{"formula": "Li7Sn2", "sg": "Cmmm", "xc": "DFT (LDA)", "electronic DOS in a window of about ±0.4 eV centered on the Fermi energy [states/eV per atom]": 0.161}
{"formula": "tetragonal NaBi", "sg": "P4/mmm", "case": "neutral Bi self-interstitial (Bi_i), supercell size: 32 atoms", "xc": "DFT-PBE", "electronic DOS in a window of about ±0.4 eV centered on the Fermi energy [states/eV per atom]": 0.376}
{"formula": "B33 ZrNi", "sg": "Cmcm", "case": "(001) surface, 8.1 Å film", "xc": "DFT-PBE", "electronic DOS in a window of about ±0.2 eV centered on the Fermi energy [states/eV per atom]": 0.982}
{"formula": "(10-10) Ru surface", "case": "film thickness 9.3 Å", "xc": "MACE-MPA-0 (machine-learned potential)", "surface energy γ [J/m2]": 2.86}
{"formula": "SnC", "sg": "P63mc", "case": "neutral Cu interstitial, 32-atom cell, C-rich", "xc": "vdW-DF-cx", "remark": "doubtful: it includes the strain energy of another functional's geometry", "energy of formation [eV]": 3.89}
{"formula": "hexagonal TiMo3N4", "sg": "P63/mmc", "case": "neutral vacant Ti site (Va_Ti), 32-atom supercell, referenced to the pure elements", "xc": "DFT-PBEsol", "energy of formation [eV]": 4.43}
{"formula": "w-BAs", "xc": "DFT (r2SCAN)", "ε∞ (isotropic average)": 9.153, "directionally averaged long-wavelength refractive index": 3.025, "expt.": "BAs (F-43m): refractive index = 3.29 (at 657 nm, Fabry-Perot interference)"}
{"formula": "tetragonal NbCoPtSi2", "sg": "I-4m2", "xc": "DFT-PBEsol", "cell parameter a [Å]": 3.679, "lattice constant c [Å]": 10.22, "calculated density [g/cc]": 9.681, "average nearest-neighbor distance [Å]": 2.406, "average distance between Pt and its 4 nearest neighbours [Å]": 2.322}